{"compound": "Th2NiC2", "space_group": "I4/mmm", "method": "r²SCAN+rVV10", "formation energy [eV per atom]": -0.47}
{"compound": "Hg5In2Te8", "space_group": "I-4m2", "method": "PBE", "formation energy [eV per atom]": -0.24}
{"compound": "orthorhombic Sc2Ni2Pb", "space_group": "Cmmm", "method": "r2SCAN", "formation energy [eV per atom]": -0.49}
{"compound": "zinc-blende GaP", "space_group": "F-43m", "method": "r2SCAN", "formation energy [eV per atom]": -0.53, "lab value": "formation enthalpy -102 kJ/mol (cubic)"}
{"compound": "Cs3Li2Pb2Cl13", "space_group": "C2", "method": "r²SCAN+rVV10", "formation energy [eV per atom]": -1.64}
{"compound": "PtAu", "space_group": "Pm", "method": "PBE", "formation energy [eV per atom]": 0.04}
{"compound": "rhombohedral PbP2O7", "space_group": "R-3", "method": "r²SCAN+rVV10", "formation energy [eV per atom]": -1.97}
{"compound": "trigonal Ba2Lu4Rh11", "space_group": "P-3m1", "method": "PBE", "formation energy [eV per atom]": -0.53}
{"compound": "V7Pt", "space_group": "Pm-3", "method": "PBE", "formation energy [eV per atom]": -0.24}
{"compound": "tetragonal Pd4P", "space_group": "I422", "method": "r2SCAN", "formation energy [eV per atom]": -0.38}
{"compound": "orthorhombic Er2Se2S", "space_group": "Immm", "method": "r²SCAN+rVV10", "formation energy [eV per atom]": -2.23}
{"compound": "Li2SnS3", "space_group": "Imm2", "method": "r²SCAN+rVV10", "formation energy [eV per atom]": -1.04}
{"compound": "rhombohedral LiLa2Ir3", "space_group": "R-3m", "method": "PBE", "formation energy [eV per atom]": -0.55}
{"compound": "Rh3Zn2Ge", "space_group": "P4/nmm", "method": "r2SCAN", "formation energy [eV per atom]": -0.56}
{"compound": "orthorhombic Pd4PtSnP", "space_group": "Pmm2", "method": "r2SCAN", "formation energy [eV per atom]": -0.54}
{"compound": "rhombohedral Cu2Al3Ge", "space_group": "R3m", "method": "r2SCAN", "formation energy [eV per atom]": -0.13}
{"compound": "trigonal Mg2Zr3", "space_group": "P-3m1", "method": "r²SCAN+rVV10", "formation energy [eV per atom]": 0.05}
{"compound": "tetragonal Rb5Tl2Pb2F11", "space_group": "I4/mmm", "method": "r2SCAN", "formation energy [eV per atom]": -2.54}
{"compound": "hexagonal TiNbMoB6", "space_group": "P-6m2", "method": "r2SCAN", "formation energy [eV per atom]": -0.73}
{"compound": "orthorhombic CsBeBN2", "space_group": "Pmc21", "method": "r²SCAN+rVV10", "formation energy [eV per atom]": -1.04}
{"compound": "orthorhombic ScTaNi2P2", "space_group": "Pmn21", "method": "r2SCAN", "formation energy [eV per atom]": -1.01}
{"compound": "tetragonal CsMo2As2", "space_group": "I4/mmm", "method": "r²SCAN+rVV10", "formation energy [eV per atom]": -0.39}
{"compound": "rhombohedral Tl2BeSiO4", "space_group": "R3", "method": "r2SCAN", "formation energy [eV per atom]": -2.14}
{"compound": "tetragonal BaAg2Ge2", "space_group": "I4/mmm", "method": "PBE", "formation energy [eV per atom]": -0.35}
{"compound": "alpha-MgCl2", "method": "r²SCAN+rVV10", "formation energy [eV per atom]": -2.21, "lab value": "formation enthalpy -641.7 kJ/mol (298 K, reviewed thermochemical data)"}
{"compound": "Sr8(CN2)Te7", "space_group": "R-3m", "method": "r²SCAN+rVV10", "formation energy [eV per atom]": -1.78}
{"compound": "orthorhombic SnTe", "space_group": "Pnma", "method": "r²SCAN+rVV10", "formation energy [eV per atom]": -0.27, "lab value": "SnTe (Fm-3m): formation enthalpy -60.67 kJ/mol"}
{"compound": "monoclinic NaSrPO4", "space_group": "C2/m", "method": "r²SCAN+rVV10", "formation energy [eV per atom]": -2.87}
{"compound": "orthorhombic BaTh2Ir3", "space_group": "Cmcm", "method": "PBE", "formation energy [eV per atom]": -0.69}
{"compound": "Ca2Zr5N8", "space_group": "C2/m", "method": "r2SCAN", "formation energy [eV per atom]": -1.65}
{"compound": "monoclinic Na3VO4", "space_group": "P21/c", "method": "r2SCAN", "formation energy [eV per atom]": -2.33, "lab value": "Na3VO4 (phase not stated): formation enthalpy -1757.9 kJ/mol (298 K)"}
{"compound": "trigonal Tl2Si4O9", "space_group": "P-3", "method": "r2SCAN", "formation energy [eV per atom]": -2.56}